Computed values

1. BaAl2Hf2O8 (space group P-3): PBEsol lowest q = 0 optical phonon frequency ν_opt (minus sign if imaginary) 53.63 cm-1, mean clamped-ion dielectric constant 2.927, orientationally averaged refractive index in the long-wavelength limit 1.711, birefringence (ne − no) 0.011
2. Pd2Si (space group P63/mmc), at 15 GPa: TPSS calculated band gap 0.00 eV; vs experiment: Pd2Si (P-62m) at ambient pressure: band gap 0 eV (a metal, no gap)
3. NiTa2O6 (space group P42/mnm): PBEsol cell volume per atom 11.2 A^3/atom; vs experiment: volume 11.33 Å³/atom (diffraction)
4. Co5AlCu (space group I4mm), -0.8% biaxial strain in the (001) plane: EV93 magnetic moment per atom 1.00 μ_B/atom
5. CrPd3 (space group I4/mmm), -2.4% biaxial strain in the (001) plane: rMS-RPBEl (remark: doubtful) E_strained − E_unstrained 9.676 meV atom⁻¹, mean in-plane stress σ∥ (positive = tensile) -4.781 GPa
6. AgAlGeO4 (space group I-4), -2.4% biaxial strain in the (001) plane: DD-PBE0 calculated band gap 3.10 eV
7. C7H3F2N (space group P21/m), at 1 GPa: r2SCAN+D3(BJ) calculated band gap 3.44 eV
8. Na2ZnSnS4 (space group I-42m): AK13 (remark: doubtful) conduction-band effective mass 0.71 m_e
9. Hg3Zn3S4Se2 (space group P3m1), +1.5% uniaxial strain along [11-20]: PBEsol E_strained − E_unstrained 0.734 meV atom⁻¹, uniaxial tensile stress (negative in compression) 0.778 GPa
10. Nb4CrB6 (space group Cmmm): r2SCAN calculated density 7.022 g/cm3, average nearest-neighbor distance 2.060 Å, lattice constant a 3.123 Å, length of lattice vector b 22.52 Å, unit-cell parameter c 3.285 Å, average distance from the Cr site to its 12 nearest neighbors 2.420 Å
11. LaF3 (space group P63/m): PET-OMat-S+D3(BJ) (machine-learned potential) incompressibility 50 GPa; vs experiment: LaF3 (P-3c1): bulk modulus 100 GPa
12. SrMgNiPdSi2 (space group P2/m): r2SCAN calculated band gap 0.00 eV
13. Li2BaGeO4 (space group I-42m): HSE06 E_form -2.30 eV per atom
14. Ti3B2O (space group Immm): HSE06 calculated band gap 0.00 eV
15. Zr2Al3Ni (space group R-3m): BEEF-vdW average DOS within approximately ±0.2 eV of the Fermi level 1.016 states/eV per atom
16. PbZn4S3Se2 (space group I-4m2): DD-r2SCANH calculated band gap 1.82 eV
17. La2Ni4CoSi3 (space group P-4m2): r2SCAN cell volume per atom 16.0 A^3/atom
18. RuFe2ZnC (space group P4/mmm), +1.2% uniaxial strain along [001]: WC calculated band gap 0.00 eV
19. Al3In3N3P2As (space group P1): PET-OMat-S (machine-learned potential) Debye temperature ΘD from the average sound velocity 379.0 K
20. MoB (space group I41/amd), -1.5% uniaxial strain along [001]: r2SCAN mean lateral strain ε_lat 0.388 %
21. Rh7In (space group Fm-3m): LDA calculated band gap 0.00 eV
22. HfVS4 (space group P-3m1): LDA average DOS within approximately ±0.2 eV of the Fermi level 0.356 states/eV per atom, spin polarisation in the vicinity of the Fermi level 30.95 %, largest local spin magnetic moment μ_spin 0.785 μ_B, MCA energy (positive for easy-axis anisotropy) -0.002 meV atom⁻¹, K_MCA (> 0 for an easy axis) -0.016 MJ/m³, orbital moment m_orb of the most strongly magnetic element -0.006 μ_B
23. CrAg7 (space group I4/mmm): PBEsol (remark: not the ground state) largest local spin magnetic moment μ_spin 3.755 μ_B
24. C16H11ClO (space group P1): PET-OMAD-S+D3(BJ) (machine-learned potential) cell volume per atom 9.6 A^3/atom; vs experiment: volume 10.22 Å³/atom (100 K, diffraction)
25. Cu2VAlO4 (space group P-3m1): LDA average DOS within approximately ±0.2 eV of the Fermi level 0.319 states/eV per atom, spin polarisation in the vicinity of the Fermi level 22.15 %, largest local spin magnetic moment μ_spin 1.265 μ_B
26. Sc3SnN2 (space group P63/mmc): HSE06 incompressibility 142 GPa
27. Li3GaN2 (space group Ia-3): PBEsol cell volume per atom 9.1 A^3/atom; vs experiment: volume 9.20 Å³/atom (diffraction)
28. ZrFeRhGa (space group F-43m): PBEsol incompressibility 199 GPa
29. Co4ZnAl3 (space group P4/mmm): HSE06 calculated band gap 0.00 eV
30. AuAgC4P4 (space group P2/c): r2SCAN calculated minimum direct band gap 1.427 eV
31. BaAg2VTeS2Se (space group P1), on the lattice of BaAg2HfTeS2Se: PBEsol average nearest-neighbor distance 2.506 Å, average distance from the V site to its 4 nearest neighbors 2.350 Å
32. Sr4Zn (space group I4/mmm), +2.4% biaxial strain in the (100) plane, other dimensions held: HSE06 calculated band gap 0.00 eV